DFT results

Compound; Space group; Functional; Shear modulus [GPa]; Young's modulus of elasticity [GPa]; experimental value
Cu9Nb8O24; C2/m; DFT-r2SCAN; 29; 78; -
Na4Mg3CdH12; No. 14; DFT-r2SCAN; 28; 69; -
Ti10Si3B17; No. 63; DFT-PBEsol; 225; 512; -
CsCl-type RbBr; -; DFT-PBEsol; 10; 25; "RbBr (Fm-3m): shear modulus 6.46 GPa; RbBr (NaCl structure, Fm-3m): Young's modulus 16.71 GPa (polycrystal, 298 K, Voigt-Reuss-Hill average of single-crystal constants, from single-crystal elastic constants)"
Zn8In3Ga5O20; No. 160; DFT-r2SCAN; 54; 148; -
CsSc10Hf4S24; P2/m; r2SCAN+rVV10; 15; 37; -
BaHgTe2; No. 14; r2SCAN+rVV10; 11; 27; -
TcCd7As16; No. 23; r2SCAN+rVV10; 18; 49; -
CsInS2; No. 15; r2SCAN+rVV10; 12; 32; -
LiSr2BiSe; P4/nmm; DFT-r2SCAN; 25; 61; -
CaSe; No. 166; DFT-r2SCAN; 34; 84; -
Cs2Ni(CN)4; C2/m; DFT-r2SCAN; 4; 11; -
Sr8SiTe5Br2; No. 139; r2SCAN+rVV10; 22; 54; -
Li2CuAs; No. 216; r2SCAN+rVV10; 48; 117; -
SmZr2N3; No. 164; DFT-r2SCAN; 150; 369; -
MnRh2ZnSb; I4/mmm; DFT-r2SCAN; 50; 132; -